DFT results

BaV6O12 in I4/m by r2SCAN+U => volume per atom 11.6 Å3/atom
Cu₂O₆S in C2/c, monoclinic by r2SCAN => volume per atom 13.0 Å3/atom
PdSiTa₄ in P4/mcc, tetragonal, spin-restricted by r2SCAN => volume per atom 16.6 Å3/atom
Fe2NiB in Pnma by r2SCAN => volume per atom 9.8 Å3/atom
NdThGeP in I41md by PBEsol => volume per atom 25.8 Å3/atom
CuKMgS₂ in I4̄m2, tetragonal by r2SCAN => volume per atom 21.2 Å3/atom
Hf2TeBr6 in P-1 by r2SCAN+rVV10 => volume per atom 31.9 Å3/atom
NdPdSi in P63/mmc by PBE => volume per atom 21.7 Å3/atom
BaHfTe3 in P63/mmc by r2SCAN => volume per atom 35.1 Å3/atom
Mn2RuP2 in P42/nmc by r2SCAN => volume per atom 13.3 Å3/atom
AgFPbS in P6₃mc, hexagonal by r2SCAN+rVV10 => volume per atom 21.1 Å3/atom
BeCl₆CuRb₂ in P2₁/m, monoclinic by r2SCAN+rVV10 => volume per atom 26.1 Å3/atom
Na₂NiO₃ in C2/m, monoclinic by PBE => volume per atom 10.5 Å3/atom
GaLi₂Ni₅ in I4/mmm, tetragonal by PBE => volume per atom 11.2 Å3/atom
Ge₅S₁₂Sr₂ in P1, triclinic by r2SCAN => volume per atom 26.0 Å3/atom
I₄TlY in P6̄2m, hexagonal by r2SCAN => volume per atom 43.4 Å3/atom
CoB (cobalt monoboride) in Pnma, orthorhombic by r2SCAN => volume per atom 7.5 Å3/atom [experiment: volume 7.86 Å³/atom (diffraction)]
Cr₃Ga₂O₈ in P1, triclinic by r2SCAN+U => volume per atom 9.8 Å3/atom
CeO₄Po in P4/mmm, tetragonal by r2SCAN => volume per atom 13.4 Å3/atom
MnV2O7 in P-1 by r2SCAN+U => volume per atom 15.8 Å3/atom
Ca2PdCuAs2 in P-6m2 by r2SCAN => volume per atom 20.7 Å3/atom
BCs₃LiS₄ in C2/m, monoclinic by PBE => volume per atom 35.4 Å3/atom
Li₂O₄Rb₂Sn in C2/m, monoclinic by r2SCAN => volume per atom 13.6 Å3/atom
beta-tetraphosphorus pentasulfide by r2SCAN+D4 => volume per atom 23.2 Å3/atom [experiment: volume 23.20 Å³/atom (diffraction)]